Computed values

Q: What does r2SCAN meta-GGA give for orthorhombic Co5MgY12 in Immm?
A: The bulk elastic modulus is 51 GPa.

Q: What does r2SCAN meta-GGA give for cubic Fe3Ge in Pm-3m?
A: The bulk elastic modulus is 167 GPa.

Task: estimate the r2SCAN meta-GGA result for cubic MnCu3Te4 in P-43m.
Answer: bulk elastic modulus 32 GPa

Q: What does r2SCAN+rVV10 give for tetragonal SnHgMgSe4 in I-4?
A: The bulk elastic modulus is 34 GPa.

In the lab, HgSe (zinc blende, F-43m) shows a bulk modulus of 51.6 GPa (high-pressure elastic constant measurement).
Q: What does r2SCAN meta-GGA give for cinnabar-type HgSe?
A: The bulk elastic modulus is 16 GPa.

Q: What does r2SCAN+rVV10 give for Mg3CdS4 in R-3m?
A: The bulk elastic modulus is 83 GPa.

Task: estimate the DFT (PBEsol) result for tetragonal Ti3O4 in I4/mmm.
Answer: bulk elastic modulus 237 GPa

Task: estimate the r2SCAN meta-GGA result for tetragonal Ag2SiP2 in I-42d.
Answer: bulk elastic modulus 94 GPa

Task: estimate the r2SCAN meta-GGA result for rhombohedral Pd5La2Ge2 in R-3m.
Answer: bulk elastic modulus 118 GPa

Q: What does r2SCAN meta-GGA give for cubic MnHf2 in Fd-3m?
A: The bulk elastic modulus is 99 GPa.

Q: What does r2SCAN+U give for double perovskite MoCoBa2O6?
A: The bulk elastic modulus is 140 GPa.

Task: estimate the r2SCAN+rVV10 result for monoclinic Bi2WO10Te2 in C2/c.
Answer: bulk elastic modulus 63 GPa

Q: What does r2SCAN meta-GGA give for orthorhombic RhNi2Nd2 in Cmce?
A: The bulk elastic modulus is 104 GPa.

Task: estimate the r2SCAN meta-GGA result for B2 OsZr.
Answer: bulk elastic modulus 220 GPa

Task: estimate the r2SCAN+rVV10 result for orthorhombic ZrSrSe3 in Pnma.
Answer: bulk elastic modulus 52 GPa

Q: What does r2SCAN+rVV10 give for rhombohedral AlCd2BiO6 in R3?
A: The bulk elastic modulus is 154 GPa.

Q: What does r2SCAN meta-GGA give for beta-LaSc3(BO3)4 in R32?
A: The bulk elastic modulus is 160 GPa.

Q: What does r2SCAN meta-GGA give for orthorhombic Pt24Ca7LiO48 in Cmmm?
A: The bulk elastic modulus is 206 GPa.

Task: estimate the r2SCAN meta-GGA result for tetragonal Ni9TaSb2 in P4/mmm.
Answer: bulk elastic modulus 198 GPa

Q: What does r2SCAN meta-GGA give for cubic In31AsN32 in Pm-3m?
A: The bulk elastic modulus is 185 GPa.

Q: What does r2SCAN meta-GGA give for orthorhombic AlSrSiN3 in Pmc21?
A: The bulk elastic modulus is 171 GPa.

Task: estimate the r2SCAN meta-GGA result for orthorhombic HfPt15Se16 in Fmm2.
Answer: bulk elastic modulus 105 GPa

Task: estimate the r2SCAN meta-GGA result for triclinic FeGeSi30 in P1.
Answer: bulk elastic modulus 96 GPa

Q: What does r2SCAN meta-GGA give for AgGe2As3 in Cc?
A: The bulk elastic modulus is 64 GPa.

Q: What does r2SCAN meta-GGA give for monoclinic Fe2AsS3 in Pm?
A: The bulk elastic modulus is 140 GPa.

Q: What does r2SCAN meta-GGA give for orthorhombic SnTi3O8 in Cmmm?
A: The bulk elastic modulus is 228 GPa.

Q: What does r2SCAN meta-GGA give for monoclinic LaSbS3 in P21/c?
A: The bulk elastic modulus is 16 GPa.

Q: What does r2SCAN+rVV10 give for calcium ferrite-type CaAl2O4 in Pnma?
A: The bulk elastic modulus is 209 GPa.

Task: estimate the r2SCAN+rVV10 result for orthorhombic Rb2Se3 in Cmc21.
Answer: bulk elastic modulus 18 GPa

Q: What does r2SCAN meta-GGA give for monoclinic LaBa3O4 in C2/m?
A: The bulk elastic modulus is 84 GPa.

Q: What does r2SCAN+rVV10 give for monoclinic Ni2BaSb2 in C2/m?
A: The bulk elastic modulus is 58 GPa.

Task: estimate the r2SCAN+rVV10 result for Ba5P4 in Pnma.
Answer: bulk elastic modulus 37 GPa